| formula | space group | system | functional | remark | result | experimental value |
|---|---|---|---|---|---|---|
| Al2 Ga1 N3 | P3m1 | - | MS-PBEl | - | computed VBM–CBM gap 3.13 eV | Al2 Ga1 N3 (alloy, P63mc): band gap = 4.87 eV (film, optical transmittance and reflectance) |
| O8 Pb1 Sn1 Sr1 Ti2 | Cm | - | LAK | - | directionally averaged hole effective mass (harmonic mean) 1.031 m_0 | - |
| ordered Hf0.5Ti0.5S2 | P-3m1 | biaxially strained by +1.2% in the (0001) plane | r2SCAN+rVV10 | - | strain energy E_s 3.070 meV atom⁻¹; average in-plane stress (tensile positive) 2.075 GPa | - |
| Al1 C2 Hf1 | P4/mmm | +2.4% uniaxial strain parallel to [001] | WC | - | volume per atom 11.5 Å^3/atom | - |
| ordered In0.8Ga0.2P0.2As0.8 | Imm2 | -2.4% uniaxial strain parallel to [010] | DFT (r2SCAN) | without LO-TO splitting | highest optical phonon frequency at Γ 325 cm^-1 | - |
| ordered Mg0.5Zn0.5Se0.5Te0.5 | Cc | - | DFT (r2SCAN) | - | heat of formation -0.96 eV atom⁻¹ | - |
| ordered Sn0.5Ge1.5C | P3m1 | - | DFT (r2SCAN) | - | volume per atom 17.0 Å^3/atom | - |
| K1 S4 Se4 | I-4 | - | DFT (r2SCAN) | - | crystallographic density D_x 2.767 g/cm3; ⟨d_NN⟩ 2.200 angstrom; a 7.299 angstrom; c 10.89 angstrom; nearest-neighbor distance averaged over S atoms 2.071 angstrom; nearest-neighbor distance averaged over Se atoms 2.071 angstrom | - |
| ordered Hg0.25Cd0.75S0.5Se0.5 | R3m | - | PET-OMAD-S (machine-learned potential) | - | lowest optical phonon frequency at Γ (imaginary shown as negative) 22.01 cm^-1 | - |
| Cd1 O6 Se1 Ti1 | P312 | lattice fixed to that of CdTiTeO6 | hybrid DFT (HSE06) | - | lowest optical phonon frequency at Γ (imaginary shown as negative) 82.11 cm^-1 | - |
| B2 ruthenium monoaluminide | Pm-3m | biaxially strained by -1.5% in the (110) plane | PET-MAD-S 1.6 (machine-learned potential) | - | strain energy E_s 7.676 meV atom⁻¹; average in-plane stress (tensile positive) -6.455 GPa | - |
| K3LuTa2O8 | P-3m1 | - | HSE06+BSE | doubtful | exciton binding energy (lowest direct state) 1.462 eV; lowest bright exciton energy 4.517 eV; refractive index at λ = 589 nm from the Bethe–Salpeter equation 1.845 | - |